{"formula": "Si(100)-(2×1):Cl with Cl–Si–Si–Cl dimers", "case": "N atom (in C4H12N2Sn; bonded to 2 C and Sn; N-C 1.45 Å, N-Sn 2.02 Å) of reacted Sn(NMe2)4 (split into C4H12Cl2N2Sn (with Cl2 from the slab, with no bond to the surface) and 2 × C2H6N (on Si)), at a coverage of 0.85/nm²", "xc": "r²SCAN+rVV10", "remark": "other products may be lower", "vertical position with respect to the top non-H surface atom prior to adsorption [Å]": 2.7}
{"formula": "atomic Br adsorbed on amorphous HfO2 with 6.7 OH per nm²", "case": "coverage 0.84 per nm²", "xc": "r²SCAN+rVV10", "remark": "not checked against measurements; the gap nearly closes, so it's sensitive to the cell and method; one small patch, and a learned potential made the glass", "E_ads (negative for stable adsorption) [eV]": -1.14, "adsorption energy relative to ½ Br2 [eV]": 0.03}
{"formula": "Ti2AlN", "sg": "P63/mmc", "xc": "r2SCAN meta-GGA", "E_form [eV atom⁻¹]": -1.29}
{"formula": "gas-phase reaction GaMe2(dmp) → GaMe2 + dmp", "case": "dmp: 3-dimethylaminopropyl", "xc": "PBE0-D3(BJ)", "remark": "not checked against measurements", "bond dissociation enthalpy (BDE) at 298 K [kJ mol⁻¹]": 360.6, "entropy change of the reaction at 298 K and 1 bar [J/(mol K)]": 225}
{"formula": "CH3* → CH2* + H* on Co(0001)", "xc": "r²SCAN+rVV10//rev-vdW-DF2", "remark": "the same calculation in rev-vdW-DF2 missed its lab check", "activation energy from the adsorbed reactant [eV]": 0.85}
{"formula": "amorphous SiO2 with an areal fluorine density of 4.1 atoms/nm²", "case": "etch step (*O)2SiF2 + H2O(g) → (*O)SiF2(OH) + *OH (H2O breaking the Si-O back bond), site: Si, initial bonds: F 1.56 Å, F 1.58 Å, O 1.60 Å, O 1.61 Å, bond broken: 1.61 Å, cell area: 1.45 nm²", "xc": "HSE06-D3(BJ)//r²SCAN+rVV10 with a CCSD(T) cluster correction", "remark": "r2SCAN+rVV10 missed its lab check on barriers; one patch of a glass that a learned potential made; one site of one small amorphous model; the surface is metastable, as it has a lower form", "E_act (adsorbed reactants → TS) [eV]": 1.33, "relative TS energy (separated reactants = 0) [eV]": 1.05, "backward activation energy E_a,b [eV]": 1.06, "effective barrier (largest energy rise from an earlier to a later state along the pathway) [eV]": 1.33}
{"formula": "rock salt TiC", "sg": "Fm-3m", "xc": "rev-vdW-DF2", "cell volume per atom [Å³/atom]": 10.1, "expt.": "volume = 10.13 Å³/atom (diffraction)"}
{"formula": "(0001) plane of graphite", "case": "one impact of a neutral 36 eV Ar atom, incident along the normal, on a line that passes 0.70 Å from C at the top and 0.72 Å from C at the top, slab at 0 K", "xc": "r²SCAN molecular dynamics", "remark": "one trajectory, not a mean", "kinetic energy of the remaining atoms at the end of the simulation (265 fs) [eV]": 13.41, "final potential energy gain after 265 fs [eV]": 10.03, "cumulative energy removed by heat-bath damping at the end of the run (t = 265 fs) [eV]": 8.97}
{"formula": "cyclo[CCH2CH2CHCHCH2CH2CH]* + O* → cyclo[CCCH2CH2CHCHCH2CH2]* + OH* on Ru(0001)", "xc": "RPBE//rev-vdW-DF2", "remark": "not checked against measurements", "ΔE_rxn (species adsorbed separately) [eV]": 0.12}
{"formula": "perovskite CaTiO3 with 1 Ga for Ti and 1 interstitial H in 8 formula units", "case": "lowest arrangement found, stress-free, space group P1", "xc": "DFT-LDA", "remark": "not checked against measurements", "calculated E_gap [eV]": 2.43}
{"formula": "adsorbate-free In2O3(111) (bixbyite)", "case": "ligand transfer O* + BF3 → O-BF2* + F*, which hands F to a top In atom (originally bonded to 5 O), in-plane supercell area: 1.78 nm2", "xc": "r²SCAN+rVV10", "remark": "not checked against measurements; the ligand ends on another atom", "reaction energy relative to the separated reactants [eV]": -1.69}
{"formula": "the reaction MoOF4* + Zn* → MoOF3* + ZnF* on Mo(110)", "xc": "rev-vdW-DF2", "remark": "this method puts whole depositions too far uphill", "ΔE_rxn (species adsorbed separately) [eV]": -0.27}
{"formula": "subsurface N_i beneath Ni/Si-terminated NiSi(111)", "case": "axes b < a < c, the most weakly bound atom of an adsorbed layer of 5.2 N atoms/nm² (4 per cell), with the others left on the surface, most stable site 2.15 to 4.3 Å deep", "xc": "BEEF-vdW on rescaled rev-vdW-DF2 geometries", "remark": "the same calculation in rev-vdW-DF2 missed its lab check on pure metals; the layer reconstructs the surface, and other reconstructions may be lower", "ΔE vs. N(ads) [eV]": 2.30}
{"formula": "gaseous LaCl3", "case": "name: lanthanum trichloride", "xc": "binary-encounter-Bethe (BEB) theory on Hartree-Fock orbitals with an ωB97M-V threshold", "remark": "not checked against measurements; Hartree-Fock's electronic state may differ from DFT's", "maximum total electron-impact ionization cross section [Å²]": 14.4, "electron ionization (EI) cross-section peak energy [eV]": 68}
{"formula": "O vacancy with 2 added H near the a-SiO2/a-InGaZnO4 interface (model 2)", "case": "at a depth of 0.5 Å in amorphous InGaZnO4 from interface 2", "xc": "HSE06 hybrid DFT", "remark": "one site in one model; the passivant doesn't stay bonded at the defect", "total spin magnetisation in charge state +4 [μB]": 0.00}
{"formula": "the Σ9 (221)[1-10] symmetric tilt grain boundary in L12 Al3Sc", "xc": "DFT (PBEsol)", "remark": "not checked against measurements", "work of separation [J m⁻²]": 2.22}